Calculated properties

SevenNet-0 (machine-learned potential) predicts that Fe2RhNi5 (space group Pmmm, orthorhombic) (remark: without LO-TO splitting) has a highest phonon wavenumber at q = 0 (without LO–TO splitting) of 277 cm⁻¹.
RPBE gives Li2PdO2 (space group Immm, orthorhombic) (+3% biaxial strain in the (100) plane) (remark: without LO-TO splitting) a highest phonon wavenumber at q = 0 (without LO–TO splitting) of 512 cm⁻¹.
PET-OMAD-S (machine-learned potential) gives PTaO4 (space group Cmmm, orthorhombic) (remark: without LO-TO splitting) a highest phonon wavenumber at q = 0 (without LO–TO splitting) of 767 cm⁻¹.
DFT (LDA) gives HgMgSeTe (space group Pmm2, orthorhombic) (remark: without LO-TO splitting) a highest phonon wavenumber at q = 0 (without LO–TO splitting) of 285 cm⁻¹.
Stillinger-Weber (force field) predicts that cubic cadmium selenide (space group F-43m, cubic) (remark: without LO-TO splitting) has a highest phonon wavenumber at q = 0 (without LO–TO splitting) of 260 cm⁻¹. In experiments on it, the zone-centre TO phonon is 169 cm⁻¹ (zincblende, 300 K).
SevenNet-l3i5 (machine-learned potential) gives Al4P2AsSb (space group Pmm2, orthorhombic) (+2% uniaxial strain along [010]) (remark: without LO-TO splitting) a highest phonon wavenumber at q = 0 (without LO–TO splitting) of 374 cm⁻¹.
GFN1-xTB (tight binding) gives GeSi3 (space group R3m, rhombohedral) (+1.5% biaxial strain in the (0001) plane) (remark: without LO-TO splitting) a highest phonon wavenumber at q = 0 (without LO–TO splitting) of 418 cm⁻¹. Experiment gives Si0.75Ge0.25 (diamond-type random alloy, Fd-3m) a highest zone-centre phonon of 502 cm⁻¹ (film, 300 K, Raman scattering).
DFT-PBEsol gives zinc telluride (ZnTe) (space group P63mc, hexagonal) (remark: without LO-TO splitting) a highest phonon wavenumber at q = 0 (without LO–TO splitting) of 196 cm⁻¹. In experiments on ZnTe (zinc blende, F-43m), the highest zone-centre phonon is 177 cm⁻¹ (single crystal, 300 K, off-resonance Raman).
DFT (r2SCAN) gives zinc-blende CdTe (space group F-43m) (+0.5% uniaxial strain along [001]) (remark: without LO-TO splitting) a highest phonon wavenumber at q = 0 (without LO–TO splitting) of 137 cm⁻¹. Experimentally, unstrained CdTe (F-43m) has a highest zone-centre phonon of 141 cm⁻¹ (Raman scattering).
DFT-PBE gives a nanosheet of hafnium oxide (HfO2) (+1.2% biaxial strain in its plane) (remark: without LO-TO splitting) a highest phonon wavenumber at q = 0 (without LO–TO splitting) of 532 cm⁻¹.
PET-OMAD-S (machine-learned potential) gives Cs2Mg5Sn3 (space group I4/mmm) (remark: without LO-TO splitting) a highest phonon wavenumber at q = 0 (without LO–TO splitting) of 260 cm⁻¹.
GFN1-xTB (tight binding) predicts that SiGe (space group P63mc, hexagonal) (-4.5% biaxial strain in the (0001) plane) (remark: without LO-TO splitting) has a highest phonon wavenumber at q = 0 (without LO–TO splitting) of 497 cm⁻¹. In the lab, Si0.5Ge0.5 (diamond-type random alloy, Fd-3m) shows a highest zone-centre phonon of 490 cm⁻¹ (film, 300 K, Raman scattering).